Calculated properties

At the DFT-PBE level, the Ga_Fe defect (site 2 of 2) in monoclinic Fe2CoNiB4 (Pm, monoclinic) (25% Ga) shows a density of electronic states g(E) within roughly 0.4 eV on either side of the Fermi level of 0.473 states/eV per atom, a cell spin magnetic moment of 0.006 μB, a maximum site-projected spin moment of 0.008 μB and a spin polarization P close to the Fermi level of -1.69 %. At the DFT (LDA) level, an ultrathin sheet of ZrTiTe4 shows a computed bandgap of 0.00 eV. At the HSE06@PBE level, an ultrathin sheet of rhombohedral GaS (gallium(II) sulfide) (R-3m, rhombohedral) (2 layers) shows a conduction band minimum below the vacuum level of 3.46 eV. At the DFT-PBE level, Pb substituting for In in CuInSSe (P3m1) (1 in 9) shows a substitutional energy of 0.17 eV. At the DFT-PBEsol level, rhombohedral Cd5S4Se(11-20) surface (R3m, rhombohedral) (8.3 Å film) shows a conduction band minimum below the vacuum level of 4.34 eV. At the DFT-PBEsol level, the neutral V_Na defect in hexagonal NaSrAs (P-62m, hexagonal) (27-atom cell) shows a mean outward relaxation of the nearest neighbours around the defect of -0.038 angstrom and a maximum host-atom displacement of 0.171 angstrom. At the BLYP level, a thin (001)-oriented layer of TaC (tantalum carbide) (about 11 Å thick) shows a density of electronic states g(E) within roughly 0.2 eV on either side of the Fermi level of 0.354 states/eV per atom. At the PET-OMat-S (machine-learned potential) level, cubic CdH2(111) surface (Fm-3m, cubic) (17.5 Å film) (remark: doubtful: the cells may differ in a second way, such as a distortion that only some of them made, so their differences needn't come from the stated change) shows a surface energy of -0.45 J/m². At the PBE+D3(BJ) level, α-gallium(III) oxide(0001) surface (6.8 Å film) (remark: doubtful: it includes the strain energy of another functional's geometry) shows a surface energy of 1.14 J/m². According to DFT-PBEsol, orthorhombic Ni2GeSi (Pmn21, orthorhombic) has a V/N of 12.5 Å3/atom. According to DFT (LDA), orthorhombic PtNiSi2(010) surface (Pmc21, orthorhombic) (17.2 Å film) has a mean NN distance of 2.295 angstrom, a distance between the top and bottom atomic planes of the slab of 15.88 angstrom and a minimum interatomic distance of 2.240 angstrom. At the BLYP level, monoclinic cobalt monogermanide (C2/m, monoclinic) (remark: doubtful: it includes the strain energy of another functional's geometry) shows a formation energy per atom of 0.01 eV per atom. According to r2SCAN+rVV10, the neutral Re_i defect in orthorhombic TaMo2ReS8 (Pmm2, orthorhombic) (24-atom cell) has a computed energy gap between occupied and unoccupied states of 0.000 eV. At the DFT-PBEsol level, F substituting for O in Y2CO (R-3m) (1 in 7) shows a substitutional energy of 0.34 eV. According to rev-vdW-DF2, the neutral V_Se defect (site 4 of 5) in trigonal W2Mo2Se5Te3 (P3m1, trigonal) (36-atom cell) has a computed energy gap between occupied and unoccupied states of 0.000 eV. At the DFT-PBEsol level, the neutral V_Sn defect in a sheet of SnO (tin monoxide) (36-atom cell) shows a thickness between the outermost atoms of 2.442 angstrom, a mean outward relaxation of the nearest neighbours around the defect of 0.275 angstrom and a maximum host-atom displacement of 0.277 angstrom. According to revPBE, the (111) surface of Pr (Fm-3m) (5.2 Å film) has a density of electronic states g(E) within roughly 0.2 eV on either side of the Fermi level of 6.064 states/eV per atom, a spin polarization P close to the Fermi level of 77.62 % and a maximum site-projected spin moment of 2.236 μB. According to DFT-PBEsol, rhombohedral WSiC2(11-20) surface (R3m, rhombohedral) (4.7 Å film) has a workfunction of 4.72 eV. At the DFT-PBE level, trigonal MgZnSSe (P3m1, trigonal) shows a lattice parameter a of 4.038 angstrom and a c-axis length of 26.48 angstrom. At the PBE+D3(BJ) level, an ultrathin sheet of trigonal SnSSe (P3m1, trigonal) (4 layers) shows a mean NN distance of 2.638 angstrom, a thickness between the outermost atoms of 20.93 angstrom and a mean spacing of neighbouring layers of 5.967 angstrom. At the DFT-PBE level, orthorhombic Lu2InAl2As(010) surface (Amm2, orthorhombic) (6.3 Å film) shows a density of electronic states g(E) within roughly 0.2 eV on either side of the Fermi level of 0.501 states/eV per atom. According to r2SCAN+rVV10, the (001) surface of Ta2NbSi6 (C222) (19.8 Å film) (remark: doubtful: it includes the strain energy of another functional's geometry) has a surface energy of 2.83 J/m². At the DFT-PBE level, a sheet of In4Ga4Se3STe4 shows a formation energy per atom of -0.45 eV per atom. According to DFT-PBE, orthorhombic ZrTiSi2(100) surface (Pmn21, orthorhombic) (5.6 Å film) has a density of electronic states g(E) within roughly 0.2 eV on either side of the Fermi level of 0.542 states/eV per atom. At the DFT-PBE level, NbSiC2 (P3m1) shows a lattice parameter a of 3.220 angstrom and a c-axis length of 11.02 angstrom. At the PBE0@PBE level, the neutral Si_Ge defect in tetragonal GeSi9 (I-4, tetragonal) (40-atom cell) shows a computed max. energy gap near EF of 1.724 eV and a computed energy gap between occupied and unoccupied states of 1.724 eV. According to SCAN, orthorhombic SnSi3(010) surface (Fmm2, orthorhombic) (19.2 Å film, hydrogen-capped) has an IP of 4.45 eV. According to B3LYP, the neutral V_I defect (2-fold site) in monoclinic KICl2 (potassium dichloroiodate) (P21/c, monoclinic) (32-atom cell) has a computed max. energy gap near EF of 2.196 eV, a computed energy gap between occupied and unoccupied states of 1.375 eV, a cell spin magnetic moment of 1 μB and a maximum site-projected spin moment of 0.347 μB. At the SevenNet-0 (machine-learned potential) level, tetragonal Co2CdSi (P4/mmm, tetragonal) shows a bulk elastic modulus of 186 GPa. At the DFT-r2SCAN level, CdIn6As4Sb3 (P1) (close pair) shows a defect pairing energy (negative when pairing is favourable) of 0.124 eV. At the DFT-HSE06 level, trigonal Pb2SnSe3(11-20) surface (P-3m1, trigonal) (6.4 Å film) shows a computed bandgap of 0.00 eV. In the lab, Pb2SnSe3 (alloy, Fm-3m) shows a band gap of 0.1 eV (film, doped, 2 K, infrared Landau-level magneto-spectroscopy). At the HSE06@PBE level, monoclinic Ge2NPO(010) surface (Cc, monoclinic) (12.4 Å film) shows an IP of 6.22 eV.